DFT results

At the SevenNet-0 (machine-learned potential) level, the Co-V-Sn compound Co₃V₄Sn₄ (space group P3m1) shows a volume of 15.8 Å³ per atom.
At the PET-OMat-S (machine-learned potential) level, vacancy-ordered double perovskite cesium hexaiodostannate (+2% [111] uniaxial strain) shows a volume of 49.4 Å³ per atom. In the lab, unstrained Cs2SnI6 (Fm-3m) shows a volume of 43.67 Å³/atom (293 K, diffraction).
According to PBE+D3, antifluorite lithium telluride has a volume of 21.9 Å³ per atom. Experimentally, it has a volume of 22.93 Å³/atom (diffraction).
According to AM05, magnesium orthostannate (space group Pbam) has a volume of 11.5 Å³ per atom.
According to PET-OMat-S (machine-learned potential), CrZrCSi (space group R3m) (at p = 6 GPa) has a volume of 13.0 Å³ per atom.
According to GGA-PBEsol, ordered Ge₀.₂₅Si₀.₇₅O₂ (space group C2) (-0.8% [010] uniaxial strain) has a volume of 14.4 Å³ per atom.
According to WC, CaF2 (space group Fm-3m) (+1% biaxial strain in the (001) plane) has a volume of 13.5 Å³ per atom. Measurements on unstrained CaF2 (Fm-3m) find a volume of 13.59 Å³/atom (diffraction).
At the GGA-PBE level, the Pt-Hg-Ga compound Pt₃Hg₃Ga₂ (space group Pm) shows a volume of 21.0 Å³ per atom.